At the r2SCAN meta-GGA level, cubic Ir7Pt in Fm-3m shows a volume of 14.3 Å³/atom. According to r2SCAN meta-GGA, tetragonal InRuO4 in I4_1md has a shear modulus of 58 GPa and a Young's modulus of 159 GPa. Measurements on MgTiO3 (R-3) find a density of 3.85 g/cm³. According to r2SCAN meta-GGA, ilmenite-type magnesium titanate has a density of 3.91 g/cm³, an energy above competing phases of -20 meV/atom and a cohesive energy of 6.22 eV/atom. According to r2SCAN meta-GGA, triclinic Ba2SrAl3N5 in P-1 (treated as non-magnetic) has a formation energy of -1.24 eV/atom. At the HSE06 hybrid DFT level, monoclinic LiCdInSe3 in Cm shows a computed band gap of 2.04 eV. At the r2SCAN meta-GGA level, the (1 1 -1) facet of monoclinic CaBiTaO5 in P2_1/c shows a surface energy of 0.81 J/m2. According to r2SCAN+rVV10, orthorhombic InGaAsP in Pmm2 has a formation energy of -0.39 eV/atom. At the r2SCAN meta-GGA level, cubic Bi12TiO20 in I23 shows a shear modulus of 32 GPa and a Young's modulus of 81 GPa. According to the study of adsorption in HSE06+D4 (starting from r2SCAN's structures), the (0 0 1) facet of orthorhombic Cs5GeAs3 in Pnma (remark: at this coverage) has an adsorption energy of H by HSE06+D4 of 0.35 eV and an adsorption energy of H less that of S by HSE06+D4 of 1.87 eV. At the an estimate of Ce³⁺'s light (PBEsol ΔSCF and a learned potential's force constants, scaled to measurement) level, monoclinic BaSi(PO4)2 in C2/m shows an estimated energy of Ce³⁺'s 5d-4f emission of 4.15 eV. At the r2SCAN meta-GGA level, monoclinic Ti3Nb2Mo in P2_1/m (remark: −2.72 eV and −2.79 eV on other faces) shows an adsorption energy of OH by r2SCAN of -2.502 eV. According to r2SCAN meta-GGA, orthorhombic UPt2Si in Pnma has a bulk modulus of 155 GPa. According to r2SCAN+rVV10, orthorhombic Rb2Ag2HfSe4 in C222 has a density of 5.52 g/cm³, an energy above competing phases of -3 meV/atom and a cohesive energy of 3.94 eV/atom. According to r2SCAN+rVV10, hexagonal Cs3Mo15Te17 in P6_3/m has a net magnetic moment of 0.00 μB/atom. In the lab, MnTiO3 (R-3) shows a static permittivity of 20.4 (ceramic, microwave frequency). According to r2SCAN+U, with HSE06's ε∞, pyrophanite (MnTiO3) in R-3 has a static dielectric constant of 21.2. According to r2SCAN+rVV10, monoclinic Na3ZnSb3 in C2/m has a density of 4.41 g/cm³, an energy above competing phases of 40 meV/atom, a cohesive energy of 2.31 eV/atom and a states at Fermi level of 0.10 per eV per atom.